DFT results

With DFT-PBEsol, we obtain for monoclinic GeMn<sub>2</sub>Si in P2<sub>1</sub> a volume of 11.9 Å^3/atom. With DFT-PBEsol, we obtain for Ti2NbHfPb4O12 in Amm2, No. 38 a volume of 13.1 Å^3/atom. With DFT-PBEsol, we obtain for Pt3Pd2 in C2/m a volume of 14.8 Å^3/atom. Calculations on beta-SrSi2 in I41/amd with DFT-PBEsol yield a volume of 22.2 Å^3/atom. In experiments on it, the volume is 22.63 Å³/atom (diffraction). Calculations on cubic FLi in Fm-3m with SevenNet-0+D3(BJ) (machine-learned potential) yield a volume of 8.0 Å^3/atom. Experimentally, it has a volume of 8.17 Å³/atom (diffraction). With DFT-PBEsol, we obtain for rutile MoO<sub>2</sub> in P4<sub>2</sub>/mnm a volume of 11.3 Å^3/atom. In the lab, MoO2 (P42/mnm) shows a volume of 11.02 Å³/atom (diffraction). With MACE-MPA-0 (machine-learned potential), we obtain for rock-salt OSr in Fm-3m a volume of 17.6 Å^3/atom. When it is measured, the volume is 17.18 Å³/atom (diffraction). Calculations on hexagonal CoPbTh in P-62m with PET-OMat-S (machine-learned potential) yield a volume of 22.3 Å^3/atom. Calculations on orthorhombic SeTe<sub>3</sub>W<sub>2</sub> in Pmm2 with rev-vdW-DF2 yield a volume of 24.3 Å^3/atom. Calculations on rhombohedral Ge<sub>2</sub>MgO<sub>6</sub>Zn in R3 with rigid-ion Morse (force field) yield a volume of 9.8 Å^3/atom. With DFT (LDA), we obtain for rhombohedral GeO<sub>3</sub>Ti in R-3 a volume of 13.1 Å^3/atom. With PET-OMat-S+D3(BJ) (machine-learned potential), we obtain for GaAl2N3 in P3m1 a volume of 10.8 Å^3/atom. With DFT-PBEsol, we obtain for Sn3Si in I-42d a volume of 23.9 Å^3/atom. Calculations on MoN in P63/mmc with PET-OMAD-S (machine-learned potential) yield a volume of 9.8 Å^3/atom. As measured, MoN (P63mc) has a volume of 10.01 Å³/atom (diffraction). With DFT-PBEsol, we obtain for rock-salt AgBr a volume of 22.9 Å^3/atom. In experiments on it, the volume is 24.07 Å³/atom (diffraction). Calculations on trigonal HgS<sub>2</sub>Zn in P3m1 with DFT-PBEsol yield a volume of 22.2 Å^3/atom. Calculations on trigonal NiRu<sub>2</sub> in P-3m1 with DFT-PBEsol yield a volume of 12.6 Å^3/atom. With DFT (LDA), we obtain for Mg3ZnS4 in P4/mmm a volume of 16.5 Å^3/atom. With DFT-r2SCAN, we obtain for HfTaC2 in R-3m a volume of 11.7 Å^3/atom. Calculations on monoclinic Ge<sub>4</sub>PbPd<sub>8</sub>Sn<sub>3</sub> in Cm with DFT (LDA) yield a volume of 17.2 Å^3/atom. With MACE-MPA-0+D3(BJ) (machine-learned potential), we obtain for rhombohedral As<sub>4</sub>CdIn<sub>4</sub>Se in R3m a volume of 28.8 Å^3/atom. With SevenNet-0 (machine-learned potential), we obtain for orthorhombic Ba<sub>4</sub>O<sub>12</sub>SnTi<sub>2</sub>Zr in Pmm2 a volume of 14.4 Å^3/atom. Calculations on monoclinic O<sub>3</sub>PbSn<sub>2</sub> in P2<sub>1</sub>/m with MACE-MPA-0 (machine-learned potential) yield a volume of 20.2 Å^3/atom. With DFT-r2SCAN, we obtain for orthorhombic GeSi<sub>3</sub>W<sub>2</sub> in Amm2 a volume of 13.8 Å^3/atom. Calculations on rhombohedral Cl<sub>2</sub>CsI in R-3m with MACE-MPA-0+D3(BJ) (machine-learned potential) yield a volume of 35.7 Å^3/atom. Experimentally, it has a volume of 35.27 Å³/atom (diffraction). With DFT (LDA), we obtain for tetragonal LiO<sub>3</sub>Ta in P4/mbm a volume of 11.1 Å^3/atom. In the lab, LiO3Ta (R3c) shows a volume of 10.57 Å³/atom (293 K, diffraction). Calculations on monoclinic K<sub>3</sub>O<sub>4</sub>Sb in P2/c with DFT-PBEsol yield a volume of 16.2 Å^3/atom. Calculations on Pb2SeTe in P4mm with DFT-PBEsol yield a volume of 31.3 Å^3/atom. Calculations on cubic S<sub>3</sub>SeSr<sub>4</sub> in Pm-3m with DFT-r2SCAN yield a volume of 28.5 Å^3/atom. Calculations on orthorhombic CN<sub>2</sub>Ti<sub>2</sub>V in Immm with PET-OMat-S (machine-learned potential) yield a volume of 9.5 Å^3/atom. With DFT-PBEsol, we obtain for tetragonal LaO<sub>4</sub>Ta in I-4m2 a volume of 16.0 Å^3/atom. Experiment gives LaO4Ta (Cmc21) a volume of 13.72 Å³/atom (diffraction). With PET-MAD-S 1.6 (machine-learned potential), we obtain for ThOS in P4/nmm a volume of 17.7 Å^3/atom. In the lab, it shows a volume of 17.62 Å³/atom (100 K, diffraction).